DFT results

triclinic silver dimolybdate, biaxially strained by +2% in the (100) plane
functional: r2SCANh
theoretical smallest valence-to-conduction band gap at the same k-point: 3.161 eV
measured: unstrained Ag2Mo2O7 (P-1): smallest direct gap = 2.71 eV (diffuse reflectance)

SrAg2IrF8 (space group P2/m, monoclinic), using the BaAg2IrF8 cell parameters
functional: optPBE-vdW
electronic density of states near the Fermi level (within about 0.4 eV): 0.493 states/eV per atom
spin polarisation near the Fermi level: -33.49 %
maximum atom-resolved spin moment: 0.570 Bohr magnetons

half-Heusler TaIrGe
functional: DFT (PBEsol)
volume: 17.7 Å3/atom

yttrium heptatantalate (YTa7O19) (space group P-6c2, hexagonal), biaxially strained by +1.5% in the (0001) plane
functional: r2SCAN meta-GGA
strain energy per atom: 7.559 meV atom⁻¹
mean in-plane stress σ∥ (positive = tensile): 6.262 GPa

nickel (Ni) (space group Pm-3n, cubic)
functional: r2SCAN-L
volume: 10.9 Å3/atom
measured: Ni (Fm-3m): volume = 10.94 Å³/atom (293 K, diffraction)

Sc3TiC2 (space group P63/mmc), at 6 GPa
functional: r2SCAN meta-GGA
total magnetic moment per atom: 0.53 Bohr magnetons per atom

NpSeO5, atomically thin sheet
functional: HISS
electron affinity χ: 4.06 eV

SrAl2P2 (space group P6_3/mmc, hexagonal)
functional: r2SCAN+D3(BJ)
hole conductivity effective mass (directional harmonic mean): 0.221 mₑ

Tl2RhF6 (space group Fm-3m, cubic), uniaxially strained by -2% along [110]
functional: PET-OMat-S (machine-learned potential)
volume: 18.4 Å3/atom

YTaN2 (space group P3m1, trigonal), 38% unlike-species pairs, P3m1 ordering
functional: HSE06 hybrid DFT
remark: doubtful: it includes the strain energy of another functional's geometry
energy relative to the P63/mmc ordering: 132.6 meV atom⁻¹

Ca2NiN2 (space group C2/m, monoclinic), uniaxially strained by +0.5% along [010]
functional: PBEsol+DMFT
theoretical E_gap: 0.00 eV

AsOF (space group P2_1, monoclinic)
functional: PET-MAD-S 1.6+D3(BJ) (machine-learned potential)
volume: 16.6 Å3/atom

Nb3V2W3 (space group Immm)
functional: PET-MAD-S 1.6 (machine-learned potential)
bulk modulus: 163 GPa

B6AlPSb6 (space group Imm2, orthorhombic)
functional: SevenNet-0 (machine-learned potential)
θD from the mean sound velocity: 324.1 K

NiFe3O6 (space group Cmmm)
functional: MS0
remark: not the ground state
electronic density of states near the Fermi level (within about 0.2 eV): 0.296 states/eV per atom
spin polarisation near the Fermi level: -56.30 %
maximum atom-resolved spin moment: 2.740 Bohr magnetons

CoPtPd2 (space group I-4m2)
functional: HSE12
total magnetic moment per atom: 0.84 Bohr magnetons per atom